DFT results

According to rev-vdW-DF2, orthorhombic SnPbO2 (space group Pma2) (ε_biax = +1% in the (001) plane) has an atomic volume of 19 Å³/atom.
At the r²SCAN level, pyrite-type RuS2 shows an atomic volume of 15 Å³/atom. In experiments on RuS2 (Pa-3), the volume is 14.72 Å³/atom (diffraction).
According to PET-OMAD-S (machine-learned potential), MoN (space group P63/mmc) (-0.8% biaxial strain in the (0001) plane) has an atomic volume of 10 Å³/atom. Experimentally, unstrained MoN (P63mc) has a volume of 10.01 Å³/atom (diffraction).
According to r²SCAN, trigonal TaZrHfN3 (space group P3m1) (P = 5 GPa) has an atomic volume of 11 Å³/atom.
At the MACE-MPA-0+D3(BJ) (machine-learned potential) level, monoclinic Mo2WS6 (space group Cm) (uniaxially strained by +1.5% along [010]) shows an atomic volume of 18 Å³/atom.
According to Stillinger-Weber (force field), hexagonal ZnS (ε_biax = -1% in the (0001) plane) has an atomic volume of 20 Å³/atom. Experimentally, unstrained ZnS (P63mc) has a volume of 19.81 Å³/atom (diffraction).
At the PET-OMat-S+D3(BJ) (machine-learned potential) level, tetragonal HgZnI4 (space group P-4m2) (ε_biax = -2.4% in the (001) plane) shows an atomic volume of 37 Å³/atom.
According to GGA-PBEsol, Cu2ZnPbS4 (space group Pmn21) has an atomic volume of 20 Å³/atom.
According to GGA-PBEsol, cubic MoHfCaO6 (space group F-43m) has an atomic volume of 14 Å³/atom.
According to GGA-PBE, monoclinic Sn5Pb5S6Te4 (space group Cm) (ε_biax = +1.2% in the (100) plane) has an atomic volume of 31 Å³/atom.
At the GGA-PBEsol level, tetragonal W2CoGe3Si3 (space group I4mm) shows an atomic volume of 14 Å³/atom.
According to GGA-PBEsol, tetragonal Ti2SrBaO6 (space group P4/mmm) (ε_biax = +1.2% in the (110) plane) has an atomic volume of 12 Å³/atom.
According to LDA, trigonal Sn3C2Ge (space group P3m1) has an atomic volume of 19 Å³/atom.
According to PET-MAD-S 1.6 (machine-learned potential), monoclinic AlGa5P6 (space group Cm) (uniaxially strained by -1% along [010]) has an atomic volume of 20 Å³/atom.
At the MACE-MPA-0 (machine-learned potential) level, tetragonal BiInCuZr (space group P4/nmm) (ε_biax = -1% in the (001) plane) shows an atomic volume of 21 Å³/atom.
At the rigid-ion Morse (force field) level, cubic TiBaO3 (ε_biax = +0.75% in the (110) plane) shows an atomic volume of 13 Å³/atom. Experiment gives unstrained TiBaO3 (Pm-3m) a volume of 12.87 Å³/atom (diffraction).
According to r²SCAN, cotunnite (PbCl2) (uniaxially strained by +1.6% along [100]) has an atomic volume of 27 Å³/atom. In the lab, unstrained PbCl2 (Pnma) shows a volume of 25.91 Å³/atom (diffraction).
At the GGA-PBE level, paraelectric TaLiO3 shows an atomic volume of 11 Å³/atom. When TaLiO3 (R3c) is measured, the volume is 10.56 Å³/atom (diffraction).
At the PBE+D3 level, Janus SnSSe (space group P3m1) shows an atomic volume of 25 Å³/atom.
At the GGA-PBEsol level, Sr2FeO3Cl (space group P4/nmm) (spins alternating (100) planes) shows an atomic volume of 15 Å³/atom. Measurements on Sr2FeO3Cl (P4/nmm) find a volume of 15.72 Å³/atom (diffraction).
According to GGA-PBE, tetragonal NiRuGe2 (space group P4/mmm) (ε_biax = +3% in the (001) plane) has an atomic volume of 14 Å³/atom.
At the WC level, tetragonal NaInO (space group P4/mmm) shows an atomic volume of 17 Å³/atom.
According to PBE+D3, trigonal Ge4S7Se (space group P3m1) (ε_biax = +1% in the (0001) plane) has an atomic volume of 21 Å³/atom.
According to GGA-PBEsol, hexagonal HgS (space group P6_3mc) (ε_biax = -1.5% in the (10-10) plane) has an atomic volume of 25 Å³/atom. In the lab, unstrained HgS (F-43m) shows a volume of 25.05 Å³/atom (diffraction).
According to rigid-ion Morse (force field), ZrTiO4 (space group Cm) (-1.2% biaxial strain in the (010) plane) has an atomic volume of 13 Å³/atom.
According to GGA-PBE, tetragonal Hf3ZrO8 (space group P-4m2) has an atomic volume of 14 Å³/atom.
At the GGA-PBEsol level, trigonal Al12CuAgIr2 (space group P3m1) (P = 5 GPa) shows an atomic volume of 15 Å³/atom.
According to GGA-PBE, Pb3ZrTi2O9 (space group P4mm) (+2% uniaxial strain along [110]) has an atomic volume of 14 Å³/atom.
At the PET-OMat-S (machine-learned potential) level, orthorhombic TaTiSi2 (space group Pmm2) shows an atomic volume of 15 Å³/atom.
At the GGA-PBEsol level, spinel Co3S4 shows an atomic volume of 14 Å³/atom. Measurements on it find a volume of 14.84 Å³/atom (diffraction).
According to GGA-PBEsol, cubic ZrNF (space group P-43m) has an atomic volume of 12 Å³/atom.
At the GGA-PBEsol level, violarite (Ni2FeS4) (space group Fd-3m) (ε_biax = -0.5% in the (110) plane) shows an atomic volume of 14 Å³/atom. As measured, unstrained Ni2FeS4 (Fd-3m) has a volume of 15.14 Å³/atom (diffraction).